| Crystal | Symmetry | Case | Functional | Remark | Result | measured |
|---|---|---|---|---|---|---|
| Hf₂ZrNbO₈ | Pmm2, No. 25 | -2% (001) biaxial strain | DFT (PBEsol) | doubtful | ΔE vs. the undeformed cell 17.31 meV atom⁻¹ | - |
| L12 PtNi₃ | Pm3̄m, No. 221 | - | EAM (force field) | - | longitudinal sound velocity v_l (polycrystalline) 4.757 km/s; isotropic aggregate V_S 2.283 km/s; elastic-constant Debye temperature T_D 339.1 K | - |
| Ga₂NP | P3m1, No. 156 | P3m1 ordering, 12% unlike pairs | PET-OMat-S (machine-learned potential) | - | cell volume per atom 16 Å^3/atom | - |
| KMgYN₂ | P4̄m2, No. 115 | - | DFT (PBEsol) | - | cell volume per atom 21 Å^3/atom | - |
| calcium fluoride | Pmc2₁, No. 26 | +3.38% shear, axes [100] and [010] | DFT (PBE) | - | ΔE vs. the undeformed cell 0.766 meV atom⁻¹; τ 0.460 GPa | - |
| palladium antimonide | Fm3̄m, No. 225 | - | MACE-MPA-0 (machine-learned potential) | - | cell volume per atom 21 Å^3/atom | PdSb (P63/mmc): volume = 20.10 Å³/atom (diffraction) |
| ordered PtSe₁.₅Te₀.₅ | P3̄m1, No. 164 | - | DFT-LDA | - | electronic density of states near the Fermi level (within about 0.4 eV) 0.334 states/eV per atom | - |
| ordered Ge₀.₅Si₀.₅O₂ | Cmmm, No. 65 | in the TiSiO₄ lattice | revPBE | - | lowest q = 0 optical phonon frequency ν_opt (minus sign if imaginary) 164.2 1/cm | - |
| auricupride (AuCu₃) | - | - | DFT (PBEsol) | - | formation energy per atom 0.0 eV/atom | formation enthalpy = -29 kJ/mol, or -0.074 eV/atom (320 K) |
| Sr2TiTaO6 | P4/mmm | -0.75% biaxial strain in the (001) plane | DFT (PBEsol) | - | cell volume per atom 12 Å^3/atom | - |
| gahnite (zinc aluminate) | - | - | SevenNet-l3i5 (machine-learned potential) | - | cell volume per atom 10 Å^3/atom | volume = 9.44 Å³/atom (diffraction) |
| HfZrSnS₆ | P3m1, No. 156 | - | SCAN | - | electronic density of states near the Fermi level (within about 0.2 eV) 0.358 states/eV per atom | - |
| MoPt | P6̄m2, No. 187 | (0001)-plane biaxial strain: -3%, cell clamped out of plane | DFT (PBEsol) | - | theoretical E_gap 0.0 eV | - |
| AgCu₂Sn | Pm, No. 6 | ε_[010] = -0.8%, uniaxial | DFT-LDA | - | electronic density of states near the Fermi level (within about 0.2 eV) 0.241 states/eV per atom; ΔE vs. the undeformed cell 0.186 meV atom⁻¹; uniaxial stress (tension positive) -0.728 GPa | - |
| BeCd₃O₄ | I4̄2m, No. 121 | - | HSE06@PBE | - | theoretical min. direct gap 1.733 eV | - |
| Sn₃Zr₃N₈ | Imm2, No. 44 | - | MACE-MPA-0 (machine-learned potential) | - | Voigt–Reuss–Hill shear modulus 57.85 GPa; E_VRH 153.4 GPa; Poisson's ratio (Hill) 0.326; longitudinal sound velocity v_l (polycrystalline) 5.926 km/s; isotropic aggregate V_S 3.009 km/s; elastic-constant Debye temperature T_D 418.9 K | - |
| ilmenite cobalt titanate | - | - | PBE0 | - | magnetization M 0.6 μB/atom | - |
| GeSi₂ | P3m1, No. 156 | ε_[0001] = -2%, uniaxial | DFT (PBEsol) | - | cell volume per atom 21 Å^3/atom | - |
| PdPb2 | I4/mcm | +3% biaxial strain in the (001) plane | DFT (r2SCAN) | - | cell length a 7.146 angstrom; length of lattice vector c 5.754 angstrom; density 11.77 g/cm^3; mean nearest-neighbor separation 2.984 angstrom; minimum distance from Pd to its nearest neighbors 2.877 angstrom; maximum first-shell Pd–neighbour separation r_max 3.038 angstrom | unstrained PdPb2 (CuAl2 type, I4/mcm): a = 6.849, c = 5.833 Å (X-ray diffraction) |
| lacunar spinel Mo₄AlS₈ | F4̄3m, No. 216 | +1.5% (001) biaxial strain | DFT (r2SCAN) | - | magnetization M 0.1 μB/atom | - |
| ordered Mg₀.₂₅Zn₀.₇₅O | Pmm2, No. 25 | ε_[100] = -1.6%, uniaxial | PBE+U | - | electron effective mass 0.26 m_e | - |
| TiNbAl₆ | Cmmm, No. 65 | ε_[100] = -1.5%, uniaxial | DFT (PBE) | - | cell length a 5.358 angstrom; unit-cell edge length b 8.668 angstrom; length of lattice vector c 5.444 angstrom; density 3.975 g/cm^3; mean nearest-neighbor separation 2.679 angstrom; minimum distance from Nb to its nearest neighbors 2.679 angstrom | - |
| Ag₃Cu₃Sn₂ | R3̄m, No. 166 | - | MACE-MPA-0 (machine-learned potential) | - | lowest q = 0 optical phonon frequency ν_opt (minus sign if imaginary) 37.93 1/cm | - |
| copper diphosphide | P2₁/c, No. 14 | - | DFT (PBEsol) | - | cell length a 5.736 angstrom; unit-cell edge length b 4.761 angstrom; length of lattice vector c 7.432 angstrom; density 4.454 g/cm^3; mean nearest-neighbor separation 2.209 angstrom; cell angle beta (conventional cell) 112.8 deg | a = 5.8, b = 4.806, c = 7.526 Å (X-ray diffraction, on the paper's own axes), density = 4.2 g/cm³ |